Calculated properties

DFT (r2SCAN) predicts that AgAlO2 [Pna21] has an a of 5.393 Å, a cell parameter along the b axis of 6.970 Å, a lattice constant c of 5.418 Å, a density ρ of 5.441 g cm⁻³, a mean NN distance of 1.904 Å and a d_min(Ag–first shell) of 2.345 Å. When AgAlO2 (Pna21) is measured, a = 5.431, b = 6.98, c = 5.375 Å (diffraction, on the paper's own axes).